Simulation summary

PBE gives the (001) surface of rock-salt ZrN [Fm-3m] (9.1 Å film) (remark: doubtful: it includes the strain energy of another functional's geometry) a specific surface energy of 1.39 J/m^2.
revPBE+D3(BJ) predicts that the face-centered cubic Ag (110) surface (8.5 Å film) (remark: doubtful: it includes the strain energy of another functional's geometry) has a specific surface energy of 1.96 J/m^2. Experiment gives Ag (Fm-3m) a mean surface energy of 1.14 J/m² (crystal-vapour).
SevenNet-l3i5 (machine-learned potential) predicts that the orthorhombic NiGe (100) surface [#62] (8.0 Å film) has a specific surface energy of 1.34 J/m^2.
MACE-MPA-0 (machine-learned potential) predicts that the C1 Ge1 Si1 Sn1 (11-20) surface [#156] (7.4 Å film) has a specific surface energy of 0.92 J/m^2.
EAM (force field) gives the (100) surface of CoCu4 [C2/m] (7.3 Å film) a specific surface energy of 1.80 J/m^2.
r2SCAN predicts that the B20 RuSi (001) surface (4.7 Å film) has a specific surface energy of 2.15 J/m^2.
PET-MAD-S 1.6+D3(BJ) (machine-learned potential) gives a (100) slab of yttrium scandium indium nitride Y2Sc2InN5 [#12] (14.3 Å film) a specific surface energy of 3.52 J/m^2.
PBEsol gives the CaF2-type NiSi2 (111) surface (15.6 Å film) a specific surface energy of 1.21 J/m^2.
PBE gives a (001) slab of tungsten molybdenum silicide W2MoSi6 [#21] (19.8 Å film) (remark: doubtful: it includes the strain energy of another functional's geometry) a specific surface energy of 2.01 J/m^2.
PET-MAD-S 1.6 (machine-learned potential) gives a (101) slab of calcium cadmium fluoride CaCdF4 [#123] (6.4 Å film) a specific surface energy of 0.50 J/m^2.
PET-OMat-S (machine-learned potential) gives a (001) slab of AgCuSn intermetallic [#139] (6.3 Å film) a specific surface energy of 0.41 J/m^2.
PBEsol predicts that the (110) surface of TiVSi4 [F222] (8.1 Å film) has a specific surface energy of 2.61 J/m^2.
spline MEAM (force field) predicts that the α-Ta (111) surface (5.7 Å film) has a specific surface energy of 3.12 J/m^2. Measurements on Ta (Im-3m) find a mean surface energy of 2.5 J/m² (solid-vapor, at the melting point).
PBEsol gives the Al1 As2 Ga2 P1 (11-20) surface [#156] (5.9 Å film) a specific surface energy of 0.82 J/m^2.
LDA (VWN) gives the bcc Mo (110) surface (11.1 Å film) (remark: doubtful: it includes the strain energy of another functional's geometry) a specific surface energy of 3.27 J/m^2. In the lab, Mo (Im-3m) shows a mean surface energy of 3 J/m².
PW91 predicts that the (010) surface of NiSi [Pmmn] (9.9 Å film) (remark: doubtful: it includes the strain energy of another functional's geometry) has a specific surface energy of 1.55 J/m^2.